{"compound": "orthorhombic RbCu2VS4", "space_group": "Ama2", "system": "potassium-on-rubidium substitution, site fraction 1/4", "method": "DSH", "calculated largest spacing between adjacent energy levels near the Fermi level [eV]": 3.307, "calculated E_LUMO − E_HOMO [eV]": 3.307, "lab value": "undoped RbCu2VS4 (Ama2): band gap 1.45 eV (optical measurement)"}
{"compound": "hexagonal LiO", "space_group": "P63/mmc", "system": "Ca substituting for Li (site 1 of 2), 1 in 36", "method": "PBEsol", "calculated largest spacing between adjacent energy levels near the Fermi level [eV]": 1.680, "calculated E_LUMO − E_HOMO [eV]": 0.000, "lab value": "undoped LiO (P63/mmc): optical gap 3.0 eV (powder, 295 K, UV/Vis diffuse reflectance)"}